DFT results

Crystal & Space group & Theory & Remark & Enthalpy of formation [eV atom⁻¹] & measured \\
\hline
HfZr4 & Immm & MACE-MPA-0 (machine-learned potential) & - & 0.01 & - \\
TaFeCoSi & F-43m & r2SCAN+rVV10 & - & -0.39 & - \\
CsHSe & P21/m & PET-OMAD-S (machine-learned potential) & - & -0.72 & CsHSe (Pm-3m): formation enthalpy = -36.7 kcal/mol (298 K) \\
Cd$_4$SO$_3$ & Cm & PBEsol & - & -0.87 & - \\
Ti2Ga & P-62m & r2SCAN & - & -0.32 & Ti2Ga (P63/mmc): formation enthalpy = -117 kJ/mol (give or take 0.015, by high-temperature direct synthesis calorimetry) \\
AlOsMn & P4/nmm & PBEsol & - & -0.21 & - \\
MgSiPAs & Cc & PBEsol & - & -0.35 & - \\
Ca$_2$SiTe$_4$ & I$\bar{4}$2m & PBEsol+SOC & doubtful: it includes the strain energy of another functional's geometry & -0.72 & - \\
Al$_3$FeTiZr & R3m & AM05 & - & -0.41 & - \\
PtGe$_2$ & Pnnm & LDA & - & -0.39 & - \\
Sr2InBiO6 & C2/m & LDA & - & -2.37 & - \\
IrClBr$_3$ & Cc & rVV10 & doubtful & -0.54 & - \\
GaAl$_3$Mg$_4$As$_4$O$_4$ & P1 & r2SCAN & - & -1.58 & - \\
Hf2GaC & R-3m & MS-B86bl & doubtful: it includes the strain energy of another functional's geometry & -0.80 & - \\
AgHg2GaSe4 & I-42m & LDA & - & -0.30 & - \\
SrNiGeZn$_2$ & Cmcm & r2SCAN & - & -0.33 & - \\
SnScBa & P4/nmm & PBEsol & - & -0.62 & - \\
FeInCaF$_6$ & P312 & LDA & doubtful: it includes the strain energy of another functional's geometry & -2.80 & - \\
NbTaAs$_2$O$_{10}$ & Amm2 & WC & - & -1.86 & - \\
VGe2 & I4/mmm & PBEsol & - & -0.24 & - \\
YBaNO & P4/mmm & SevenNet-0 (machine-learned potential) & - & -1.72 & - \\
Zn$_2$PtSr & R$\bar{3}$m & HSE06 & - & -0.59 & - \\
PdSb2 & Pnnm & HSE06 & - & -0.44 & - \\
Mo$_2$HfSi$_2$C$_5$ & R3m & PBEsol & - & 0.24 & - \\
IrTi$_3$Hf$_2$ & R$\bar{3}$m & r2SCAN & - & -0.46 & - \\
VMoSSe3 & No. 156 & rVV10 & - & -0.70 & - \\
ZnNiAgSr & R3m & PBEsol & - & -0.10 & - \\
La$_3$SrBa$_2$N$_3$O$_3$ & Cm & r2SCAN & - & -2.14 & - \\
PtCs$_2$F$_6$ & Fm$\bar{3}$m & HSE06 & - & -2.29 & - \\
Sr2Ca4TeSe2S3 & C2 & PBEsol & - & -2.03 & - \\
Sn4Pb & I4/m & HSE06 & - & 0.14 & - \\
AlPd$_2$Pt & P4/mmm & PBEsol & - & -0.66 & - \\